Q: What does HSE06 give for a neutral Pd vacancy (site 3 of 5) in TaPd14Cu (P4/mmm) (32-atom cell, from the pure elements) (remark: doubtful: it includes the strain energy of another functional's geometry)?
A: The defect formation energy is 1.60 eV.

Q: What does HSE06 give for the Bi(Te) defect in KNaCu2Te2 (#164) (on 1 of 8 sublattice sites) (remark: doubtful)?
A: The calculated largest E_g near the Fermi energy is 1.174 eV, the total spin magnetic moment of the cell is 0.000 Bohr magnetons and the highest spin magnetic moment among all atomic sites is 0.000 Bohr magnetons.

Q: What does HSE06 give for the (11-20) surface of FrPbCO3F (#187) (thickness t = 8.1 Å)?
A: The average nearest-neighbor distance is 1.880 Å, the distance between the top and bottom atomic planes of the slab is 7.668 Å and the min. internuclear distance is 1.265 Å.

Task: estimate the PBEsol result for the (100) surface of Ba3Sr2Ca (Cmmm) (6.6 Å film) (remark: doubtful).
Answer: density of states within about 0.2 eV of the Fermi energy 1.320 states/eV per atom

Task: estimate the MS1 result for a nanosheet of germanium telluride (#166) (1-layer slab).
Answer: calculated bandgap 0.54 eV
Experiment gives bulk GeTe (amorphous) an optical gap of 0.52 eV (298 K, photon energy where absorption coefficient is 100 cm-1).

Task: estimate the HSE06 result for the (100) surface of SrAu2Ag2 (#139) (thickness t = 6.2 Å).
Answer: calculated bandgap 0.00 eV

Task: estimate the PBEsol result for the (10-10) surface of GdPdIn (P-62m) (19.7 Å film).
Answer: magnetic moment 2.40 μB/atom

Q: What does r2SCAN+D3(BJ) give for Pt2S3Se (P2/m)?
A: The mean atomic volume is 19.4 A^3/atom.

Q: What does r2SCAN+rVV10 give for VSnO4 (Cmmm)?
A: The magnetic moment is 0.17 μB/atom.

Task: estimate the rVV10 result for a nanosheet of TaWS3Te (#8) (1-layer slab).
Answer: formation energy per atom -0.67 eV/atom

Task: estimate the HSE06 result for the S(O) defect (next to 1 Mn) in Sr4RuMnO8 (#65) (on 1 of 16 sublattice sites) (remark: not the ground state).
Answer: density of states within about 0.4 eV of the Fermi energy 0.062 states/eV per atom, total spin magnetic moment of the cell 13.36 Bohr magnetons and highest spin magnetic moment among all atomic sites 3.304 Bohr magnetons

Q: What does PET-OMat-S (machine-learned potential) give for hafnium nitride (#189)?
A: The mean atomic volume is 12.8 A^3/atom.
In experiments on HfN (Fm-3m), the volume is 11.53 Å³/atom (diffraction).

Task: estimate the HSE06+D3 result for a nanosheet of Nb2W2O11 (#166) (thickness of 2 layers).
Answer: cleavage energy 0.47 J m⁻²

Q: What does HSEsol give for HfFeB4 (#65)?
A: The density of states within about 0.4 eV of the Fermi energy is 0.223 states/eV per atom.

Task: estimate the HSE06 result for delafossite silver gallium oxide (#166).
Answer: mean atomic volume 12.0 A^3/atom
In the lab, AgGaO2 (Pna21) shows a volume of 13.59 Å³/atom (293 K, diffraction).

Task: estimate the HSE06 result for the Ti(V) defect in VRuRhZn (#216) (on 1 of 8 sublattice sites).
Answer: density of states within about 0.4 eV of the Fermi energy 0.127 states/eV per atom